{"compound": "cubic Li3Bi", "space_group": "Fm-3m", "method": "PBE", "mean atomic volume [Å^3/atom]": 20}
{"compound": "GeHf2SiV2", "space_group": "#99", "method": "SevenNet-l3i5 (machine-learned potential)", "mean atomic volume [Å^3/atom]": 16}
{"compound": "AuCl2Cu", "space_group": "#123", "method": "SevenNet-l3i5 (machine-learned potential)", "remark": "doubtful: it relaxed to a cell whose proportions differ from the given one's by over 8%", "mean atomic volume [Å^3/atom]": 29}
{"compound": "LaLuO3", "space_group": "P3m1", "method": "revTPSS", "mean atomic volume [Å^3/atom]": 14}
{"compound": "CoAu3AgCd3", "space_group": "P4mm", "system": "-2.4% uniaxial strain along [001]", "method": "PBE", "mean atomic volume [Å^3/atom]": 18}
{"compound": "InN", "space_group": "#187", "method": "r²SCAN+rVV10", "mean atomic volume [Å^3/atom]": 16, "lab value": "InN (P63mc): volume = 15.39 Å³/atom (diffraction)"}
{"compound": "HfSi2Ta", "space_group": "#123", "method": "LDA", "mean atomic volume [Å^3/atom]": 17}
{"compound": "MnO4Sn", "space_group": "#65", "method": "LDA+U", "mean atomic volume [Å^3/atom]": 11}
{"compound": "wurtzite BeSe", "method": "PBEsol", "mean atomic volume [Å^3/atom]": 17}
{"compound": "PtZrP2", "space_group": "P4/nmm", "method": "PBEsol", "mean atomic volume [Å^3/atom]": 16}
{"compound": "GaY3N4", "space_group": "P3m1", "method": "LDA", "remark": "doubtful: it relaxed to a cell whose proportions differ from the given one's by over 8%", "mean atomic volume [Å^3/atom]": 15}
{"compound": "As2HfMg", "space_group": "#122", "method": "PET-OMat-S (machine-learned potential)", "mean atomic volume [Å^3/atom]": 28}